Simulation summary

Ru2GaP (space group P21) by MACE-MPA-0 (machine-learned potential) -> volume 13.8 Å³/atom
WVTaN₃ (space group #38) by PBEsol -> volume 9.7 Å³/atom
Ni₂CdO₄ (space group #88) by PET-OMat-S (machine-learned potential) -> volume 11.5 Å³/atom
LaPt3B (space group Pm-3m), at 4 GPa by PET-OMat-S (machine-learned potential) -> volume 16.9 Å³/atom
GeSiO₄ (space group #44), at 5 GPa by r2SCAN -> volume 16.4 Å³/atom
4H-germanium, biaxial ε_∥ = -2.4%, (0001) plane by PET-OMat-S (machine-learned potential) -> volume 23.0 Å³/atom; vs observed: unstrained Ge (Fd-3m): volume 22.64 Å³/atom (298 K, diffraction)
LaTeCl (space group #186) by PET-MAD-S 1.6+D3(BJ) (machine-learned potential) -> volume 33.3 Å³/atom
Nb₃Sr₂BaO₉ (space group #123), biaxial ε_∥ = -1.5%, (001) plane by PBEsol -> volume 12.9 Å³/atom
BiNi6PO12 (space group F-43m) by PBE+U -> volume 10.7 Å³/atom
Al₂GaIn₂N₅ (space group #160) by LDA -> volume 12.4 Å³/atom
Ta₂CuAgO₆ (space group #155) by MACE-MPA-0 (machine-learned potential) -> volume 11.9 Å³/atom
Na2SO (space group P31m) by SevenNet-0 (machine-learned potential) -> volume 18.3 Å³/atom
Mg2SnSiO6 (space group R3), +3% biaxial strain in the (0001) plane by r2SCAN -> volume 10.4 Å³/atom
low-temperature 4H-strontium manganite, biaxial ε_∥ = -1.5%, (001) plane by SevenNet-l3i5+D3(BJ) (machine-learned potential) (remark: not the ground state) -> volume 11.8 Å³/atom; vs observed: unstrained SrMnO3 (P63/mmc): volume 11.64 Å³/atom (diffraction)
Ba2ZrTiO6 (space group Pmm2), +0.75% uniaxial strain along [001] by rigid-ion Morse (force field) (remark: doubtful) -> volume 13.9 Å³/atom
SrGeCrNbO₆ (space group #216) by PBE -> volume 12.2 Å³/atom
NbFePb₂O₆ (space group #123) by LDA -> volume 12.0 Å³/atom
Cu₄PtPdCo₂ (space group #99), biaxial ε_∥ = -0.75%, (001) plane by EAM (force field) -> volume 12.3 Å³/atom
Ge₂Bi₂Te₅ (space group #160), biaxial ε_∥ = +1%, (0001) plane by LDA -> volume 30.6 Å³/atom
PtRuMn₆C₂ (space group #123) by MACE-MPA-0 (machine-learned potential) -> volume 11.4 Å³/atom
delta-tantalum nitride by PBEsol -> volume 10.5 Å³/atom; vs observed: TaN (P6/mmm): volume 11.31 Å³/atom (diffraction)
Ga₄In₃P₇ (space group #160), biaxial ε_∥ = -3%, (0001) plane by GFN1-xTB (tight binding) -> volume 22.8 Å³/atom
GeSnSi₂O₈ (space group #143) by SevenNet-0 (machine-learned potential) -> volume 18.7 Å³/atom
Ni3Fe (space group R-3m), -2.4% uniaxial strain along [0001] by PBEsol -> volume 10.4 Å³/atom; vs observed: unstrained Ni3Fe (Pm-3m): volume 11.14 Å³/atom (diffraction)
Cd₃ZnO₄ (space group #107) by rVV10 -> volume 13.8 Å³/atom
In2AsSb (space group P-4m2) by PET-MAD-S 1.6+D3(BJ) (machine-learned potential) -> volume 31.1 Å³/atom
Zn4SSe2Te (space group Pmm2) by Stillinger-Weber (force field) -> volume 23.6 Å³/atom
TiV₂HfO₈ (space group #6), at 8 GPa by MACE-MPA-0 (machine-learned potential) -> volume 10.7 Å³/atom
NaS (space group P63/mmc), at 6 GPa by LDA -> volume 18.0 Å³/atom; vs observed: NaS (R-3m) at ambient pressure: volume 26.23 Å³/atom (diffraction)
Ti₂CaSrO₆ (space group #121), -0.5% uniaxial strain parallel to [110] by r2SCAN -> volume 11.6 Å³/atom
nordenskiöldine (CaB₂SnO₆), at 6 GPa by PBEsol -> volume 10.5 Å³/atom; vs observed: CaB2SnO6 (R-3) at ambient pressure: volume 10.96 Å³/atom (diffraction)
CoAs2 (space group Pnnm), +2% uniaxial strain along [100] by PET-OMAD-S (machine-learned potential) -> volume 15.2 Å³/atom; vs observed: unstrained CoAs2 (P21/c): volume 15.42 Å³/atom (diffraction)